Within HSEsol, GaZn3Mg8Se12 in P1 is found to have a calculated band gap with SOC of 1.32 eV, a mass density of 3.91 g cm⁻³ and an energy above the convex hull of competing phases of 74 meV atom⁻¹.
An interstitial H atom in TaS2Cl2 in Fddd was studied in the study of a defect (r²SCAN, against HSE06's band edges), where its defect formation energy at mid-gap under the most favorable growth conditions equals 1.42 eV.
Within DFT-r2SCAN, AlTi2C MAX phase is found to have an atomic volume of 13.8 A^3/atom.
Y3Ag2NaF12 in P3 was studied in DFT-HSE06, where its calculated lowest direct bandgap equals 5.21 eV and its calculated band gap with SOC equals 5.01 eV.
K on Ba's site in BaPbSe2 in P21/c was studied in r²SCAN, against HSE06's band edges, where its acceptor ionisation energy (EA − EV) equals 0.22 eV, its trap depth of the deepest defect level, relative to the nearest band edge equals 0.22 eV, its defect emission peak energy equals 1.42 eV and its classical capture barrier height in the configuration coordinate diagram equals 1.37 eV.
Within r²SCAN, against HSE06's band edges, P substituting for S in AlAgLiBS4 in I-4 is found to have a donor ionization energy of 2.87 eV, an acceptor ionisation energy (EA − EV) of 1.64 eV, a trap depth of the deepest defect level, relative to the nearest band edge of 1.64 eV, an acceptor-related photoluminescence band maximum ħω_max of 1.77 eV and a classical capture barrier height in the configuration coordinate diagram of 2.38 eV.
Within DFT-PBEsol, TiScC in F-43m is found to have a ΔHf of -0.56 eV/atom.
NiNd2O4 in Immm was studied in r²SCAN+U, where its atomic volume equals 13.8 A^3/atom. In experiments on NiNd2O4 (Cmce), the volume is 12.98 Å³/atom (diffraction).